First-principles data

Calculations on Cu<sub>6</sub>InGe (Pmm2) with r2SCAN meta-GGA yield a V/N of 13 Å3/atom.

Calculations on stannite Cu2HgGeS4 (I-42m) with HSE06 hybrid DFT yield a V/N of 20 Å3/atom. In the lab, it shows a volume of 19.84 Å³/atom (diffraction).

With r2SCAN meta-GGA, we obtain for W<sub>2</sub>O<sub>5</sub> (tungsten pentoxide) (P2/m) a V/N of 13 Å3/atom.

With r2SCAN meta-GGA, we obtain for LaCu<sub>3</sub> (P6<sub>3</sub>/mmc) a V/N of 19 Å3/atom.

Calculations on AgIn<sub>8</sub> (I4/mmm) with r2SCAN meta-GGA yield a V/N of 25 Å3/atom.

With r2SCAN meta-GGA, we obtain for AgCuZnSiTe<sub>4</sub> (I-4) a V/N of 28 Å3/atom.

With r2SCAN meta-GGA, we obtain for ZrNi2Zn3 (P6/mmm) a V/N of 14 Å3/atom.

Calculations on Ca<sub>2</sub>Au<sub>5</sub>Zn<sub>5</sub> (Pmmm) with r2SCAN meta-GGA yield a V/N of 19 Å3/atom.

With r2SCAN meta-GGA, we obtain for PrRhIn (P-62m) a V/N of 23 Å3/atom.

Calculations on Y<sub>16</sub>Rh<sub>15</sub>Cd (Fm-3m) with r2SCAN meta-GGA yield a V/N of 20 Å3/atom.

Calculations on Ag3AuTe2 (I4132) with r2SCAN meta-GGA yield a V/N of 24 Å3/atom. In experiments on it, the volume is 23.30 Å³/atom (diffraction).

With r2SCAN meta-GGA, we obtain for V72CrGe23N24 (Fmm2) a V/N of 12 Å3/atom.

With r2SCAN meta-GGA, we obtain for rock-salt neodymium monotelluride a V/N of 32 Å3/atom. When it is measured, the volume is 30.99 Å³/atom (diffraction).

Calculations on Ca<sub>23</sub>PtHf<sub>4</sub>O<sub>32</sub> (Cmmm) with r2SCAN meta-GGA yield a V/N of 14 Å3/atom.

Calculations on Cd2OS (I-42d) with r2SCAN meta-GGA yield a V/N of 20 Å3/atom.

Calculations on In<sub>7</sub>BSe<sub>20</sub> (Cm) with r2SCAN+rVV10 yield a V/N of 27 Å3/atom.

Calculations on CsYSe4 (P4/nbm) with r2SCAN meta-GGA yield a V/N of 30 Å3/atom.

With HSE06 hybrid DFT, we obtain for Cd<sub>3</sub>BeS<sub>4</sub> (I-42m) a V/N of 22 Å3/atom.

Calculations on MnZn15 (P-6m2) with r2SCAN meta-GGA yield a V/N of 14 Å3/atom.

Calculations on Li<sub>6</sub>MgGa<sub>2</sub> (R-3m) with r2SCAN+rVV10 yield a V/N of 16 Å3/atom.

With r2SCAN+rVV10, we obtain for Rb<sub>2</sub>AgAu<sub>3</sub>I<sub>8</sub> (C2/c) a V/N of 36 Å3/atom. As measured, Rb2AgAu3I8 (C2/c) has a volume of 36.73 Å³/atom (diffraction).

Calculations on Fe<sub>3</sub>Co<sub>4</sub>Si (P4/mmm) with r2SCAN meta-GGA yield a V/N of 11 Å3/atom.

With r2SCAN meta-GGA, we obtain for Ni3PtGe4 (P21/m) a V/N of 14 Å3/atom.

With r2SCAN meta-GGA, we obtain for K<sub>2</sub>TeO<sub>4</sub> (potassium tellurate) (I4/mmm) (spin polarization neglected) a V/N of 15 Å3/atom. Experimentally, K2TeO4 (Pnma) has a volume of 18.52 Å³/atom (diffraction).

Calculations on MgZn<sub>4</sub>O<sub>5</sub> (P3m1) with r2SCAN+rVV10 yield a V/N of 12 Å3/atom.

Calculations on W<sub>3</sub>Re (Fm-3m) with r2SCAN meta-GGA yield a V/N of 16 Å3/atom.

With HSEsol, we obtain for LaIn<sub>15</sub>Te<sub>8</sub>Se<sub>16</sub> (Cm) a V/N of 35 Å3/atom.

With r2SCAN meta-GGA, we obtain for RbPd<sub>2</sub>Te<sub>3</sub> (R-3m) a V/N of 32 Å3/atom.

With r2SCAN+rVV10, we obtain for KMgSbTe<sub>3</sub> (P2<sub>1</sub>/m) a V/N of 36 Å3/atom.

Calculations on NdCoGaH (P4/nmm) with r2SCAN meta-GGA yield a V/N of 16 Å3/atom.

Calculations on Eu<sub>2</sub>Ni<sub>2</sub>Hg (Cmmm) with r2SCAN meta-GGA yield a V/N of 22 Å3/atom.

Calculations on Sr-åkermanite (strontium magnesium disilicate) with r2SCAN meta-GGA yield a V/N of 14 Å3/atom. In experiments on it, the volume is 13.81 Å³/atom (293 K, diffraction).